Calculated properties

At the rVV10 level, trigonal Pb$_2$ZnI$_6$ (space group P$\bar{3}$1m, No. 162) (remark: without LO-TO splitting) shows a highest-frequency Γ mode without LO–TO splitting of 119 1/cm.

At the PBEsol level, ZnCd2Se3 (space group P3m1) (-2% uniaxial strain along [0001]) (remark: without LO-TO splitting) shows a highest-frequency Γ mode without LO–TO splitting of 232 1/cm.

At the r²SCAN level, monoclinic FeB$_2$O$_4$ (space group C2/c, No. 15) (remark: not the ground state; without LO-TO splitting) shows a highest-frequency Γ mode without LO–TO splitting of 1123 1/cm.

According to HISS, triclinic AlIn$_3$P$_2$AsSb (space group P1, No. 1) (remark: without LO-TO splitting) has a highest-frequency Γ mode without LO–TO splitting of 418 1/cm.

At the HSE06 level, Sc2ZnAl (space group P4/mmm) (+1% biaxial strain in the (110) plane) (remark: without LO-TO splitting) shows a highest-frequency Γ mode without LO–TO splitting of 271 1/cm.

At the SevenNet-l3i5 (machine-learned potential) level, tetragonal MoPt$_2$Ag (space group P4/mmm, No. 123) (remark: without LO-TO splitting) shows a highest-frequency Γ mode without LO–TO splitting of 246 1/cm.

At the PBEsol level, orthorhombic ordered AlP$_{0.5}$Sb$_{0.5}$ (space group Pmc2$_1$, No. 26) (biaxial ε$_∥$ = +0.5%, (001) plane) (remark: without LO-TO splitting) shows a highest-frequency Γ mode without LO–TO splitting of 417 1/cm.

According to PBEsol, tetragonal PtRhAl$_2$ (space group I4/mmm, No. 139) (remark: without LO-TO splitting) has a highest-frequency Γ mode without LO–TO splitting of 340 1/cm.

At the MACE-MPA-0 (machine-learned potential) level, rhombohedral ordered Sr$_{0.5}$Ca$_{0.5}$Br (space group R$\bar{3}$m, No. 166) (remark: without LO-TO splitting) shows a highest-frequency Γ mode without LO–TO splitting of 135 1/cm.

At the r²SCAN level, LuTlSSe (space group P-6m2) (remark: without LO-TO splitting) shows a highest-frequency Γ mode without LO–TO splitting of 275 1/cm.

According to PBEsol, Nb2TaMo (space group Cmm2) (remark: without LO-TO splitting) has a highest-frequency Γ mode without LO–TO splitting of 213 1/cm.

According to PBEsol, monoclinic CaHfF$_6$ (space group C2/m, No. 12) (remark: without LO-TO splitting) has a highest-frequency Γ mode without LO–TO splitting of 631 1/cm.

At the PBEsol level, tetragonal MoO$_2$ (remark: without LO-TO splitting) shows a highest-frequency Γ mode without LO–TO splitting of 618 1/cm. Experiment gives MoO2 (monoclinic, P21/c) a highest zone-centre phonon of 740 cm⁻¹ (film, Raman spectroscopy).

At the PBEsol level, MgCdZn2O4 (space group Cmmm) (+2.25% shear strain between [010] and [001]) (remark: without LO-TO splitting) shows a highest-frequency Γ mode without LO–TO splitting of 541 1/cm.

According to r²SCAN, tetragonal Li$_2$CdI$_4$ (space group P$\bar{4}$2m, No. 111) (biaxially strained by +2.4% in the (001) plane, cell otherwise fixed) (remark: without LO-TO splitting) has a highest-frequency Γ mode without LO–TO splitting of 279 1/cm.

According to PBEsol, WNi4 (space group I4/m) (remark: without LO-TO splitting) has a highest-frequency Γ mode without LO–TO splitting of 272 1/cm.

At the r²SCAN level, rhombohedral CaIn$_2$PbBr$_6$ (space group R3, No. 146) (+1.5% axial strain in the [0001] direction) (remark: without LO-TO splitting) shows a highest-frequency Γ mode without LO–TO splitting of 180 1/cm.

According to r²SCAN, rock-salt CdS (space group Fm-3m) (remark: without LO-TO splitting) has a highest-frequency Γ mode without LO–TO splitting of 139 1/cm. Experiment gives CdS (F-43m) a highest zone-centre phonon of 246 cm⁻¹ (film, 4.1 nm, 100 K, in situ resonant Raman).

According to N12, tetragonal Nb$_2$Mo$_3$ (space group I4/mmm, No. 139) (remark: without LO-TO splitting) has a highest-frequency Γ mode without LO–TO splitting of 263 1/cm.

At the r²SCAN+D3(BJ) level, 1T-TiS2 (space group P-3m1) (-1% uniaxial strain along [11-20]) (remark: without LO-TO splitting) shows a highest-frequency Γ mode without LO–TO splitting of 384 1/cm.

At the PBEsol level, Ca2Rh2Ag (space group Immm) (remark: without LO-TO splitting) shows a highest-frequency Γ mode without LO–TO splitting of 233 1/cm.

According to PET-MAD-S 1.6 (machine-learned potential), orthorhombic LaLuPt$_2$ (space group Amm2, No. 38) (remark: without LO-TO splitting) has a highest-frequency Γ mode without LO–TO splitting of 132 1/cm.

At the PET-OMat-S (machine-learned potential) level, TaVPt6 (space group Cmmm) (+1.6% biaxial strain in the (001) plane) (remark: without LO-TO splitting) shows a highest-frequency Γ mode without LO–TO splitting of 181 1/cm.

At the optB88-vdW level, NaCl-type InSe (biaxial ε$_∥$ = +2.25%, (001) plane) (remark: doubtful: the k-mesh, or the interpolation on it, may be too coarse; without LO-TO splitting) shows a highest-frequency Γ mode without LO–TO splitting of 122 1/cm. In the lab, unstrained InSe (gamma (layered), R3m) shows a highest zone-centre phonon of 227 cm⁻¹ (Raman).